First-principles data

BaV2O6 (C2/m), neutral O vacancy (site 2 of 3), 27-atom cell by DFT-HSE06 → computed widest band gap in the vicinity of the Fermi level 1.886 eV, computed energy separation between the highest filled and lowest empty states 1.277 eV, net magnetic moment of the simulation cell (spin only) 2 μB, largest local magnetic moment (spin contribution) 0.650 μB
zinc-blende BeS (F-43m), Br substituting for S, 3.7% Br by DFT-r2SCAN → computed widest band gap in the vicinity of the Fermi level 3.579 eV, computed energy separation between the highest filled and lowest empty states 0.000 eV [measured: undoped BeS (F-43m): band gap = 5.5 eV]
magnesium metavanadate (C2/m, #12), neutral O interstitial, cell size N_atoms = 27 by GW (G0W0 from r²SCAN) → computed widest band gap in the vicinity of the Fermi level 4.362 eV, computed energy separation between the highest filled and lowest empty states 4.362 eV
MgZn₂O₃ (Amm2, #38) by DFT-HSE06 → computed widest band gap in the vicinity of the Fermi level 2.900 eV, computed energy separation between the highest filled and lowest empty states 2.900 eV [measured: MgZn2O3 (alloy, P63mc): band gap = 3.99 eV (film, optical transmission)]